Simulation summary

crystal & symmetry & case & method & cell volume per atom [Å³ per atom] & observed \\
\hline
In$_{4}$ScLa & P6/mmm & - & SOGGA11 & 27 & - \\
Ba$_{4}$H$_{4}$AtCl$_{3}$ & I4mm & - & optB88-vdW & 25 & - \\
Al$_{3}$Pd$_{2}$Y & P6/mmm & -1.5% biaxial strain in the (10-10) plane & r2SCAN & 17 & - \\
SrPtZnSi2 & F222 & - & PET-OMat-S (machine-learned potential) & 19 & - \\
KSeO$_{2}$Br & P2$_{1}$/m & - & SevenNet-0 (machine-learned potential) & 26 & - \\
Mo3RhAl4 & Cmmm & - & BEEF-vdW & 15 & - \\
Ga2S3 & Imm2 & - & PBEsol & 21 & Ga2S3 (Cc): volume 21.34 Å³/atom (294 K, diffraction) \\
Cu$_{3}$Mg$_{2}$Ge & R$\bar{3}$m & - & r2SCAN+SOC & 15 & - \\
Al$_{2}$Se$_{5}$ & C2/m & -2% uniaxial strain along [010] & SCAN+rVV10 & 25 & - \\
Mg3Y2Mn & P4/mmm & - & PBEsol & 23 & - \\
CuBiO$_{4}$ & Cmmm & -0.5% biaxial strain in the (001) plane & PBEsol & 12 & - \\
GaRb$_{3}$P$_{2}$O$_{8}$ & C2/m & - & r2SCAN & 14 & - \\
chalcopyrite ZnSnP2 & I-42d & +1.6% uniaxial strain along [001] & PET-OMat-S (machine-learned potential) & 23 & - \\
γ-Si3N4 & Fd-3m & +2.4% uniaxial strain along [001] & GFN1-xTB (tight binding) & 9 & unstrained Si3N4 (P63/m): volume 10.39 Å³/atom (150 K, diffraction) \\
Zn$_{2}$MgSb$_{2}$ & P$\bar{3}$m1 & - & PBEsol & 23 & - \\
Ga$_{2}$BN$_{2}$P & Imm2 & - & N12 & 11 & - \\
AlSrO$_{3}$ & Pm$\bar{3}$m & - & TPSS & 11 & - \\
Sn$_{4}$NiPd & P4/mmm & at 2 GPa & PET-OMat-S (machine-learned potential) & 22 & - \\
CdAlGaSe3Te & P1 & -1.5% biaxial strain in the (100) plane & LDA & 26 & - \\
GaPdMg & P$\bar{6}$m2 & - & HSE12 & 16 & - \\
ThHfF$_{8}$ & I$\bar{4}$m2 & - & PBEsol & 14 & - \\
MgCaS$_{2}$ & P4/mmm & - & PBEsol & 20 & - \\
PtRh$_{2}$LaB & P4/mmm & - & PET-OMat-S (machine-learned potential) & 16 & - \\
BiBaPO$_{6}$ & P312 & - & r2SCAN & 15 & - \\